First-principles data

PET-OMat-S (machine-learned potential) gives cubic Cr6GaPb [Pm-3, no. 200] a longitudinal sound velocity vl (polycrystalline) of 5.206 km s⁻¹, a polycrystalline transverse sound velocity of 2.702 km s⁻¹ and a Debye temperature from elastic wave velocities of 379.7 K.
optB86b-vdW gives tetragonal CaPdCoP2 [I-4m2, no. 119] a magnetic moment of 0.00 μ_B/atom.
rSCAN predicts that orthorhombic HfZr2VN4 [Pmm2, no. 25] has a magnetic moment of 0.26 μ_B/atom.
HSE06@PBE predicts that edgarbaileyite (Hg6Si2O7) (+1.6% uniaxial strain along [100], other dimensions held) has a computed Eg of 1.86 eV.
GGA-PBE predicts that orthorhombic Pd4Ni2Ge3 [Amm2, no. 38] has a near-Fermi-level density of states (DOS, window half-width ≈ 0.2 eV) of 0.340 states/eV per atom.
GGA-PBE predicts that Lu4InNbO10 [Cc] has an average electron effective mass of 0.50 m₀.
GGA-PBEsol gives tetragonal NbAg [P4/mmm, no. 123] a formation enthalpy of 0.23 eV per atom.
RPBE predicts that tetragonal YPbPS [P4/mmm, no. 123] has a bulk modulus K of 65 GPa.
GGA-PBE predicts that monoclinic NiWO4 (no spin) has a relative energy E_rel (FM-initialized state taken as zero) of 531.5 meV per Ni atom.
r²SCAN gives MnCo [P-6m2] (-1.5% uniaxial strain along [0001]) a computed Eg of 0.00 eV.
GGA-PBEsol gives güggenite (MgCu2O3) (+3% biaxial strain in the (001) plane, other dimensions held) a near-Fermi-level density of states (DOS, window half-width ≈ 0.4 eV) of 0.368 states/eV per atom, an E(ε) − E(0) of 15.73 meV per atom and an average of the two in-plane principal stresses (tension taken as positive) of 8.368 GPa.
SevenNet-0+D3(BJ) (machine-learned potential) gives rhombohedral Bi2Te3 [R-3m, no. 166] (at 4.5 GPa) a Voigt–Reuss–Hill shear modulus of 16.52 GPa, an E_VRH of 45.87 GPa, an elastic stiffness constant C11 of 86.42 GPa, an elastic stiffness constant C12 of 46.87 GPa, an elastic stiffness constant C13 of 67.32 GPa and an elastic stiffness constant C33 of 101.1 GPa. Experiment gives Bi2Te3 (R-3m) at ambient pressure a shear modulus of 18 GPa (polycrystal, 300 K, resonant ultrasound), a Young's modulus of 32 GPa, a C11 of 68.5 GPa (280 K, ultrasound), a C12 of 21.77 GPa (single crystal, 300 K), a C13 of 27.04 GPa (single crystal, 300 K, sound velocity) and a C33 of 47.7 GPa (280 K, ultrasound).